Calculated properties

Formula  Symmetry  Functional  Result  experiment
Fe3S4  P63/m  DFT-PBEsol  average volume per atom 14.8 Å^3/atom  Fe3S4 (R-3m): volume = 17.13 Å³/atom (diffraction)
ordered KIrTe₁.₅Se₀.₅  Cm  DFT (r2SCAN)  mean nearest-neighbour (NN) distance of tellurium for a coordination number of 3 2.679 Å; mean nearest-neighbour (NN) distance of selenium for a coordination number of 3 2.619 Å  -